First-principles data

r2SCAN+rVV10//rev-vdW-DF2 predicts that solid Mo(C5H5)(allyl)(CO)2 (hypothetical P21/c molecular crystal with the packing of its Cr counterpart, primitive cell with Z = 8, disorder represented by an ordered model) (remark: the same calculation in rev-vdW-DF2 missed its lab check on differences between like compounds) has a vibrationless sublimation energy Δ_subE at 0 K of 99.0 kJ mol⁻¹ and an enthalpy of sublimation at 298 K, estimated as the static sublimation energy minus 2RT of 94.0 kJ mol⁻¹.
rev-vdW-DF2//r2SCAN+rVV10 gives O3 adsorbed on a free monolayer of MoS2 (coverage 0.72 per nm², reacted: split into O (on S) and O2 (unbound), 1 O-O bond opened) (remark: not checked against measurements; other products may be lower) a reaction energy for chemisorption from the gas, with reaction at the surface (negative = exothermic) of -1.97 eV.
r²SCAN gives In2O3 (cubic, Ia-3) with a substitutional La content of 9.5×10²⁰/cm³ (3.12% of In lattice sites) (periodically repeated neutral dopants, site with 6 O neighbors and point symmetry 2, r2SCAN lattice constants of the pristine host, no SOC) (remark: not checked against measurements; another form is close in energy, and other methods may prefer it) a VBM shift upon doping, with host-core alignment of -0.019 eV, a valence-band-edge spectral weight after doping of 96 %, a lanthanum character of the valence band edge of 1.4 %, a CBM shift upon doping, with host-core alignment of 0.118 eV, a remaining spectral weight at the bottom of the conduction band of 94 % and a proportion of the CBM wavefunction residing on La of 0.3 %.
r²SCAN gives Fe3Al2Si4 (Cmcm) (axes a < c < b) a cell parameter a of 3.624 Å, a b-axis lattice constant of 12.125 Å and a cell length c of 9.981 Å. Measurements on it find a = 3.669, b = 12.385, c = 10.147 Å (293 K, diffraction, on the paper's own axes).